crystal  symmetry  system  lab value  functional  remark  result
barium antimonate  P-31m  +1.2% equibiaxial strain in (0001)  -  PBE0  -  theoretical band-gap energy 4.96 eV
LiNbNCl  P-6m2  at a pressure of 3 GPa  -  PET-OMat-S (machine-learned potential)  -  atomic volume 13.0 Å³ per atom
SnMoS2Se2  P-6m2  +3% (0001) biaxial strain, out-of-plane dimension fixed  -  DFT-LDA  -  lowest Γ-point phonon frequency excluding acoustic modes (imaginary reported as negative) -32.79 1/cm
platinum  Fm-3m  -  plasma energy = 5.1 eV  vdW-DF-C09  -  DOS within ~0.2 eV of E_F 1.811 states/eV per atom; average v_F 4.287 10⁵ m/s; direction-averaged Drude plasma frequency 8.790 eV; ρ_0λ averaged over transport directions 3.502 10⁻¹⁶ Ω m²
cubic boron arsenide  F-43m  -  volume = 13.63 Å³/atom (diffraction)  GGA-PBE  -  atomic volume 14.0 Å³ per atom
Li3Zn  Fm-3m  -  -  MACE-MPA-0 (machine-learned potential)  -  Hill-averaged shear modulus G_H 7.87 GPa; E_VRH 20.72 GPa; second-order elastic constant C11 20.18 GPa; second-order elastic constant C12 18.15 GPa; second-order elastic constant C44 21.59 GPa; Poisson's ratio (Hill) 0.317
VPtNi  Pmmm  -  -  GGA-PBEsol  -  DOS within ~0.2 eV of E_F 0.799 states/eV per atom; Hill-averaged shear modulus G_H 115.7 GPa; E_VRH 302.1 GPa
Mg4In2SbAs  P4/mmm  lattice fixed to that of Li4In2SbAs  -  GGA-PBEsol  doubtful  DOS within ~0.2 eV of E_F 0.431 states/eV per atom
Sc2InAlN4  P2/m  -  -  DFT-LDA  -  electron band mass 0.49 m0
CdAs2  I4122  +1% biaxial strain in the (001) plane  unstrained CdAs2 (I4122): a = 7.95, c = 4.67 Å (powder, X-ray diffraction), density = 5.8 g/cm³ (directly measured)  GGA-PBEsol  -  cell length a 8.023 Å; lattice constant c 4.625 Å; mass density 5.851 g/cm3; avg. NN distance r_NN 2.533 Å; shortest Cd–X distance (X in the first shell) 2.694 Å; maximum first-shell Cd–neighbour separation r_max 2.694 Å
NaCd3  Pm-3m  -  -  PET-MAD-S 1.6 (machine-learned potential)  -  polycrystalline longitudinal sound velocity 2.758 km s⁻¹; polycrystalline shear wave velocity 1.371 km s⁻¹; Debye temperature (elastic) 161.7 K
AgCu5Sn2  Pm  +2% biaxial strain in the (010) plane, other dimensions held  -  GGA-PBEsol  doubtful  DOS within ~0.2 eV of E_F 0.288 states/eV per atom
barium aluminum tantalate  P4/mmm  -2% equibiaxial strain in (100)  -  GGA-PBEsol  -  theoretical minimum direct band gap 1.174 eV
cubic tantalum nitride  -  -  TaN (P6/mmm): volume = 11.28 Å³/atom (diffraction)  SevenNet-0 (machine-learned potential)  -  atomic volume 10.8 Å³ per atom
W3MoO12  I4mm  +1.2% equibiaxial strain in (001)  -  GGA-PBEsol  -  strain along the (001) plane normal -0.947 %
Na2H4NiSe2O10  P-1  -1% equibiaxial strain in (100)  -  GGA-PBE  -  magnetic moment 0.11 Bohr magnetons per atom